Crystal & Symmetry & Case & Theory & Remark & Result & experiment \\
\hline
tetragonal perovskite SnTiO3 & - & - & PBEsol & - & unit-cell parameter a 3.795 Å; c-axis lattice parameter 4.486 Å; ρ_calc 5.514 g/cm^3; mean distance to the closest neighbouring atom 1.953 Å; nearest-neighbor distance averaged over Ti atoms 1.728 Å & - \\
MgZn2S2Te & P3m1 & neutral magnesium antisite on the zinc site (next to 1 S and 3 Te), 54-atom cell, from the pure elements & HSE06 & doubtful: it includes the strain energy of another functional's geometry & formation energy -0.60 eV & - \\
Au5Ag5Al2 & C2/m & - & PBEsol & - & DOS within ~0.4 eV of EF 0.284 states/eV per atom & - \\
Cd2HgTe3 & P3m1 & neutral mercury vacancy (site 1 of 2), 36-atom cell, from the pure elements & r2SCAN & doubtful & formation energy 1.87 eV & - \\
4H-ZnS & P6_3mc & ruthenium replacing zinc (site 2 of 2), 1 in 16 & r2SCAN & - & energy of substitution 3.36 eV & - \\
PdNi2Au3Sn6 (10-10) & P-3m1 & 3.6 Å film & HSEsol & - & DOS within ~0.2 eV of EF 0.457 states/eV per atom & - \\
CrS2 & R3m & sheet, 1 layer & LDA & - & cleavage energy Ecl 0.20 J m⁻² & - \\
Rh2AgSn2 & P4/mbm & - & r2SCAN & - & DOS within ~0.2 eV of EF 0.345 states/eV per atom & - \\
Sr2Pb4Te3Se3 & C2/m & - & PBEsol & - & calculated band gap Eg 0.90 eV & - \\
MnP-type PdGe (110) & Pnma & 9.1 Å film & PBEsol & - & DOS within ~0.2 eV of EF 0.353 states/eV per atom & - \\
AuSnAs & P1 & neutral tin antisite on the arsenic site, 36-atom cell & r2SCAN & - & average nearest-neighbor outward relaxation at the defect site 0.134 Å; maximum atomic displacement in the host lattice 0.187 Å & - \\
La6RhCo & R-3 & nickel replacing rhodium, 1 in 4 & BLYP & doubtful: it includes the strain energy of another functional's geometry & energy of substitution 1.36 eV & - \\
IrPd3 & I4/mmm & (100) surface, 5.8 Å film & PBEsol & - & specific surface energy 2.22 J m⁻² & - \\
Ca3CoMnO6 & R-3c & neutral cobalt vacancy, 44-atom cell & BEEF-vdW & - & calculated largest energy gap near the Fermi level 0.930 eV; calculated highest occupied to lowest unoccupied eigenvalue gap 0.000 eV & Ca3CoMnO6 (R-3c): band gap = 1.73 eV (film, UV-visible absorption) \\
Lu5Si3 & P6_3/mcm & arsenic replacing silicon, 16.7% As & r2SCAN & - & unit-cell parameter a 8.191 Å; c-axis lattice parameter 6.099 Å; average bond length at the dopant site (11 nearest neighbors) 3.109 Å; atomic volume change ΔΩ/Ω0 -0.419 % & - \\
beta-cristobalite SiO2 & I-42d & - & HSE06 & - & c44 23.53 GPa; vL (polycrystal) 5.672 km/s; vt (polycrystal) 3.886 km/s; Debye temperature from elastic constants 505.6 K & SiO2 (amorphous, fused quartz): transverse speed of sound = 3764 m/s; SiO2 (amorphous, vitreous silica): longitudinal speed of sound = 5850 m/s, or 5.85 km/s (ultrasonics); SiO2 (phase not stated): Debye temperature = 586 K (single crystal) \\
Ca2RuSi2 & C2/m & (001) surface, 8.8 Å film & r2SCAN+rVV10 & - & specific surface energy 1.09 J m⁻² & - \\
Na2LaBiTe4 & P2/m & strontium replacing lanthanum, 1 in 4 & HSE06 & - & calculated highest occupied to lowest unoccupied eigenvalue gap 0.000 eV & - \\
Tl2HgSiSe4 & I-42m & - & r2SCAN+rVV10 & - & calculated band gap Eg 1.19 eV & - \\
Nb4InC2Se & P-6m2 & - & r2SCAN & - & DOS within ~0.2 eV of EF 0.397 states/eV per atom & - \\
Ba2LuBiO6 & Fm-3m & neutral barium vacancy, 30-atom cell, from the pure elements & GAM & doubtful: it includes the strain energy of another functional's geometry & formation energy 7.69 eV & - \\
Y5Zn2Bi & I4/mcm & indium replacing zinc, 1 in 8 & PBEsol & - & energy of substitution -0.35 eV & - \\
CuIn2Sn2 & C2/c & neutral tin self-interstitial, 30-atom cell & PBEsol & - & DOS within ~0.4 eV of EF 0.423 states/eV per atom & - \\
Ni7Zn & Fm-3m & neutral Ni vacancy (next to 10 Ni and 2 Zn), 32-atom cell & HSE06 & doubtful: the cells may be in different spin or electronic states, so their differences needn't come from the stated change & net spin magnetization integrated over the cell 19.2 μ_B; maximum atom-resolved spin moment 1.014 μ_B & - \\
NiNbGe2 (100) & P4/nmm & 11.0 Å film & HSE06 & - & total magnetic moment per atom 0.24 μ_B/atom & - \\
Sc4RhGa3 & P4/mmm & (110) surface, 4.7 Å film & r2SCAN+SOC & - & workfunction 3.74 eV & - \\
Ba3Lu2O6 (101) & I4/mmm & 12.6 Å film & HSE06 & - & calculated band gap Eg 3.88 eV & - \\
Ir2CoZn & I-4m2 & - & PET-OMat-S (machine-learned potential) & - & Hill-averaged shear modulus GH 100.9 GPa; modulus of elasticity (Hill average) 264.8 GPa; c11 314.4 GPa; c12 187.6 GPa; c13 190.3 GPa; c33 353.7 GPa & - \\
Sc6O3N2 & C2/m & - & SevenNet-l3i5 (machine-learned potential) & - & atomic volume 12.5 Å³ per atom & - \\
GaAl4As2Sb3 (010) & Cm & 4.2 Å film & r2SCAN & - & calculated smallest direct gap 1.882 eV & - \\
Mg2PtAg3O6 & C2/m & - & MACE-MPA-0 (machine-learned potential) & without LO-TO splitting & highest optical phonon frequency at Γ 551 cm⁻¹ & - \\
ReTe2 & Pa-3 & (001) surface, 9.8 Å film & vdW-DF2 & doubtful: it includes the strain energy of another functional's geometry & specific surface energy 0.64 J m⁻² & - \\